{"formula": "Ti2RhAl3", "sg": "Cmmm", "xc": "r2SCAN meta-GGA", "volume per atom [Å³ per atom]": 15}
{"formula": "orthorhombic CuAgC4N6", "sg": "Amm2, orthorhombic", "xc": "rev-vdW-DF2", "volume per atom [Å³ per atom]": 14}
{"formula": "CdScAlS2Te2", "sg": "C2", "xc": "r2SCAN meta-GGA", "volume per atom [Å³ per atom]": 30}
{"formula": "cubic CuHf", "sg": "Pm-3m, cubic", "xc": "r2SCAN meta-GGA", "volume per atom [Å³ per atom]": 17}
{"formula": "monoclinic Pb8Cd2SeS5Te4", "sg": "Cm, monoclinic", "xc": "r2SCAN meta-GGA", "volume per atom [Å³ per atom]": 29}
{"formula": "Sn13C", "sg": "I-4m2", "case": "at 1 GPa", "xc": "GGA-PBEsol", "volume per atom [Å³ per atom]": 31}
{"formula": "Fe4Co4SiGe3", "sg": "Cm", "xc": "GGA-PBEsol", "volume per atom [Å³ per atom]": 11}
{"formula": "rhombohedral La2PdCuO6", "sg": "R-3, rhombohedral", "xc": "r2SCAN meta-GGA", "volume per atom [Å³ per atom]": 12}
{"formula": "NbMoW5", "sg": "Cm", "case": "-1.5% biaxial strain in the (001) plane", "xc": "r2SCAN meta-GGA", "volume per atom [Å³ per atom]": 16}
{"formula": "rhombohedral Sc2InS", "sg": "R-3m, rhombohedral", "case": "uniaxial strain ε = -3% along [1-100]", "xc": "r2SCAN meta-GGA", "volume per atom [Å³ per atom]": 21}
{"formula": "monoclinic Hf2Ag2ZnF14", "sg": "C2/m, monoclinic", "xc": "SevenNet-l3i5 (machine-learned potential)", "volume per atom [Å³ per atom]": 15}
{"formula": "rhombohedral GeAs2Te4", "sg": "R-3m, rhombohedral", "case": "uniaxial strain ε = +2% along [11-20]", "xc": "r2SCAN+rVV10", "volume per atom [Å³ per atom]": 28}
{"formula": "InZr4SnN4", "sg": "Cm", "xc": "GGA-PBEsol", "volume per atom [Å³ per atom]": 16}
{"formula": "Hf2MnOs3", "sg": "R-3m", "xc": "PET-OMat-S (machine-learned potential)", "volume per atom [Å³ per atom]": 16}
{"formula": "rhombohedral C6F15P", "sg": "R-3, rhombohedral", "xc": "HSE06+D3", "volume per atom [Å³ per atom]": 13, "measured": "volume = 12.85 Å³/atom (100 K, diffraction)"}
{"formula": "trigonal Zr3NbAl2C2", "sg": "P3m1, trigonal", "case": "under biaxial strain of -1% in the (0001) plane", "xc": "r2SCAN meta-GGA", "volume per atom [Å³ per atom]": 16}
{"formula": "K5H4Br", "sg": "R-3m", "xc": "vdW-DF3-opt2", "volume per atom [Å³ per atom]": 25}
{"formula": "Mo3TaS7Te", "sg": "Pm", "xc": "optPBE-vdW", "volume per atom [Å³ per atom]": 20}
{"formula": "hexagonal ZrFeSb", "sg": "P63mc, hexagonal", "xc": "SCAN+rVV10", "remark": "doubtful", "volume per atom [Å³ per atom]": 18}
{"formula": "Mg2SnSiN4", "sg": "I-42m", "case": "at 4.5 GPa", "xc": "GGA-PBEsol", "volume per atom [Å³ per atom]": 12}
{"formula": "triclinic C10H12N2O8S2", "sg": "P-1, triclinic", "case": "at p = 1 GPa", "xc": "rVV10", "volume per atom [Å³ per atom]": 10, "measured": "C10H12N2O8S2 (P-1) at ambient pressure: volume = 10.53 Å³/atom (diffraction)"}
{"formula": "Hf4MnRh3", "sg": "P4/mmm", "case": "+1.6% uniaxial strain along [110]", "xc": "r2SCAN meta-GGA", "volume per atom [Å³ per atom]": 17}
{"formula": "cubic NiZn7", "sg": "Fm-3m, cubic", "case": "under biaxial strain of -3.6% in the (111) plane", "xc": "PET-OMAD-S (machine-learned potential)", "volume per atom [Å³ per atom]": 13}
{"formula": "triclinic C16H10ZnN4O2", "sg": "P-1, triclinic", "case": "uniaxial strain ε = +2.4% along [100]", "xc": "SevenNet-l3i5+D3(BJ) (machine-learned potential)", "volume per atom [Å³ per atom]": 9}
{"formula": "tetragonal CuPt4Ni3", "sg": "I4/mmm, tetragonal", "xc": "MACE-MPA-0 (machine-learned potential)", "volume per atom [Å³ per atom]": 13}
{"formula": "trigonal B6PBi3Sb2", "sg": "P3m1, trigonal", "xc": "vdW-DF2", "volume per atom [Å³ per atom]": 20}
{"formula": "monoclinic Sn3Se4", "sg": "P21/c, monoclinic", "xc": "r2SCAN+rVV10", "volume per atom [Å³ per atom]": 27}
{"formula": "rhombohedral Zr4SiN5", "sg": "R-3m, rhombohedral", "case": "at p = 2 GPa", "xc": "CHGNet 0.3.0 (machine-learned potential)", "volume per atom [Å³ per atom]": 11}
{"formula": "orthorhombic Fe6Pt5Ni", "sg": "Immm, orthorhombic", "case": "under biaxial strain of -1% in the (100) plane", "xc": "GGA-PBEsol", "volume per atom [Å³ per atom]": 13}
{"formula": "trigonal Ru4RhNi", "sg": "P3m1, trigonal", "xc": "GGA-PBEsol", "volume per atom [Å³ per atom]": 13}
{"formula": "palmierite-type Ba3Nb2O8", "sg": "R-3m, rhombohedral", "case": "under biaxial strain of -0.5% in the (0001) plane", "xc": "r2SCAN meta-GGA", "volume per atom [Å³ per atom]": 17, "measured": "unstrained Ba3Nb2O8 (R-3m): volume = 17.29 Å³/atom (diffraction)"}
{"formula": "orthorhombic Eu2Co3RuSi4", "sg": "C222, orthorhombic", "case": "uniaxial strain ε = +2% along [010]", "xc": "r2SCAN meta-GGA", "volume per atom [Å³ per atom]": 16}